## Cu3PtAl4Te8 [P-4]
r2SCAN+rVV10 results
B0: 61 GPa

## Al1 B2 P3 (11-1) [Cc]
r2SCAN meta-GGA results
remark: may be polar
E_surf: 1.34 J/m2

## BaCaTe2 [R-3m]
r2SCAN+rVV10 results
ρ: 4.81 g/cm³
energy above the lowest-energy combination of other phases: 30 meV per atom
cohesive energy Ec: 4.35 eV/atom

## ZnBeS2 [I-42d], P on S's site
r2SCAN+rVV10, against HSE06's band edges results
acceptor ionization energy ΔEA from the valence band edge: 1.28 eV
ionization energy of the deepest defect level, measured from the nearer band edge: 1.28 eV
acceptor-related emission peak energy: 2.41 eV
defect capture barrier Eb (classical): 3.36 eV

## beryllium nitride (Be3N2) [Pn-3m], no spin
r2SCAN meta-GGA results
computed energy band gap: 3.05 eV
experimental value: Be3N2 (Ia-3): band gap = 3.8 eV (film, ellipsometry)

## iridium indium antimonide (IrInSb) [F-43m], (111) face, slab: large
RPBE results
E_ads(C) from RPBE: 3.14 eV
RPBE Ead(CH3): 0.92 eV
ΔE(*C) − ΔE(*CH3) (GGA-RPBE): 2.22 eV

## W2Se3S [R3m], (10-17) surface
r2SCAN meta-GGA results
remark: may be polar
E_surf: 0.61 J/m2

## Be1 Bi1 O5 P1 (10-10) [P3_1]
r2SCAN meta-GGA results
E_surf: 0.69 J/m2

## palladium zinc silicide (Pd2ZnSi) [P2_1], (010) face
r2SCAN meta-GGA results
E_surf: 1.23 J/m2

## Ba3PO2N2H [Pnma], carriers: holes
HSE06 hybrid DFT results
HSE06 hole effective mass along the lightest direction: 1.37 m0
HSE06-calculated hole mass mh along the highest-mass direction: 8.51 m0
assured hole DOS mass mdh calculated with the HSE06 hybrid functional: 3.91 m0
valence band complexity factor Nv*K* from HSE06: 2.1
assured Nv*K* for holes (HSE06): 2.1
smallest HSE06-calculated vertical energy distance from the hole band to the next band near the VB edge: 0.00 eV

## sodium calcium chromium oxide (Na4CaCr3O12) [I-42d]
r2SCAN meta-GGA results
cell volume per atom: 13.5 Å³/atom

## MgAu2HfO4 [Pbcn]
r2SCAN meta-GGA results
computed smallest direct gap: 1.93 eV

## magnesium gallium chromium oxide (MgGaCrO4) [Imma]
r2SCAN meta-GGA results
magnetic moment per atom: 0.00 μB/atom

## Fe3(BO3)2 [Pnnm], face: (0 0 1)
r2SCAN+U results
OER overpotential: 1.11 V
reaction free energy of the OH* → O* step: 2.34 eV
OH adsorption free energy: 0.40 eV

## Ag4 Br3 Cl5 Zn2 [P-43m]
r2SCAN meta-GGA results
cell volume per atom: 24.3 Å³/atom

## molybdenum cadmium arsenide (MoCd7As16) [I222]
r2SCAN+rVV10 results
magnetic moment per atom: 0.00 μB/atom